When UCdO4 (Cmmm) (+1.6% uniaxial strain along [001]) is calculated with r2SCAN, the lowest optical phonon at the zone centre (negative if imaginary) is 87.12 cm⁻¹, the mean electronic relative permittivity is 4.902 and the long-wavelength refractive index (mean over directions) is 2.214.
When TaNbRu3 (Cmcm) is calculated with PBEsol, the density of states within about 0.4 eV of the Fermi level is 0.739 states/eV per atom.
We ran r2SCAN on MnFe4Co3 (Pmm2) and found that its magnetic moment is 2.32 μB per atom.
We ran B3PW91 on MgAl2SiO6 (P-3m1) and found that its computed band gap is 3.55 eV.
Experiment gives unstrained PdSe2 (Pbca) a band gap of 0.4 eV (powder, resistivity). When 1T-palladium diselenide (P-3m1) (+2% uniaxial strain along [1-100], other dimensions held) is calculated with HSEsol, the computed band gap is 0.00 eV.
We ran SevenNet-l3i5+D3(BJ) (machine-learned potential) on RbKH2I4 (I422) (+3% uniaxial strain along [100], other dimensions held) and found that its energy relative to the unstrained cell is 2.076 meV/atom and its uniaxial stress, positive in tension is 0.609 GPa.
We ran r2SCAN+rVV10 on Mo4Se2TeS5 (Cm) (on the lattice of Zr4Se2TeS5) and found that its density of states within about 0.4 eV of the Fermi level is 0.656 states/eV per atom.
When Ba2Li2STeF2 (P4mm) is calculated with rev-vdW-DF2, the volume is 22.0 Å³ per atom.
We ran PBEsol on Ag2PuCl6 (C2/m) and found that its largest spin moment on one atom is 4.013 μB.
In the lab, PbZrO3 (Pbam) shows a refractive index of 2.2 (at 589 nm, greatest principal value). We ran HSE06+BSE on lead zirconate (R-3c) and found that its refractive index at 589 nm with excitons is 2.725.
We ran HSE06 on CaIn2Sb (P4/mmm) (at 3 GPa) and found that its computed band gap is 0.00 eV.
When Y3ScO6 (R3) (-1.6% uniaxial strain along [0001]) is calculated with WC, the computed band gap is 4.46 eV.
When CsKTeSe (P3m1) (+1.2% uniaxial strain along [11-20]) is calculated with r2SCAN, the hole mass (harmonic mean over directions) is 1.815 m_e, the energy relative to the unstrained cell is 0.284 meV/atom and the uniaxial stress, positive in tension is 0.183 GPa.
We ran r2SCAN on Ag2MgZrSeS3 (Pm) and found that its shear modulus (Hill average) is 20.20 GPa, its Young's modulus (Hill average) is 52.74 GPa, its Poisson's ratio (Hill average) is 0.306, its longitudinal speed of sound in a polycrystal is 3.881 km/s and its transverse speed of sound in a polycrystal is 2.053 km/s.
We ran RPA@r2SCAN on PdCu (R-3m) and found that its energy relative to the CsCl type structure is 26.33 meV/atom.
When BaNbP2 (R-3m) is calculated with PET-OMAD-S (machine-learned potential), the formation energy is -0.82 eV per atom.
When Ti3W (Immm) is calculated with PBEsol, the density of states within about 0.2 eV of the Fermi level is 1.436 states/eV per atom, the mean Fermi velocity is 2.712 10⁵ m/s, the shear modulus (Hill average) is 50.43 GPa, the Young's modulus (Hill average) is 135.4 GPa, the Poisson's ratio (Hill average) is 0.342 and the longitudinal speed of sound in a polycrystal is 4.999 km/s.
When Pt8Zr (I4/mmm) is calculated with BLYP, the density of states within about 0.2 eV of the Fermi level is 1.046 states/eV per atom.
We ran AM05 on CoPtPd2Si5 (P3m1) (-3% uniaxial strain along [0001]) and found that its density of states within about 0.2 eV of the Fermi level is 0.415 states/eV per atom.
When Pt7Ni (Fm-3m) is calculated with WC, the magnetic moment is 0.24 μB per atom.
We ran PET-OMat-S (machine-learned potential) on MgCdZnSnS4 (I-4) and found that its formation energy is -0.73 eV per atom.
We ran WC on Li3VO4 (I-42m) (remark: doubtful) and found that its hole mass (harmonic mean over directions) is 3.838 m_e.
When RuCoNi2Si8 (R-3m) (-1% uniaxial strain along [1-100]) is calculated with PBEsol, the lattice constant a is 3.786 Å, the lattice constant c is 38.03 Å, the density is 5.261 g/cm³, the mean distance to the nearest neighbour is 2.317 Å, the shortest distance from Ni to its first shell of neighbours is 2.322 Å and the longest distance from Ni to its first shell of neighbours is 2.349 Å.
We ran PBEsol on MnZnB (Cmmm) and found that its volume is 10.7 Å³ per atom.
When CaCuO2 (P21/m) is calculated with HSE06, the volume is 12.6 Å³ per atom.
When In2Ga2AlSb5 (C2) is calculated with r2SCAN, the electron effective mass is 0.03 electron masses.
When Fe5Co2Ni (Cmm2) (+1% uniaxial strain along [100]) is calculated with PET-OMat-S (machine-learned potential), the energy relative to the unstrained cell is 0.232 meV/atom and the uniaxial stress, positive in tension is 0.637 GPa.
When YHfTaO6 (P-31c) is calculated with PBE0, the volume is 13.1 Å³ per atom.
We ran ωB97X on CsRb2MnO4 (I-42m) (at 1.5 GPa) and found that its computed band gap is 9.02 eV.
We ran LDA on Rb2Na3Br5 (C2/m) (remark: doubtful: it includes the strain energy of another functional's geometry) and found that its formation energy is -1.85 eV per atom.
When Fr3KBr4 (Cmmm) is calculated with PET-MAD-S 1.6 (machine-learned potential) (remark: doubtful: it relaxed to a cell whose proportions differ from the given one's by over 8%), the volume is 47.7 Å³ per atom.
When Al2SiSe (R-3m) is calculated with HSE06, the computed band gap is 0.00 eV.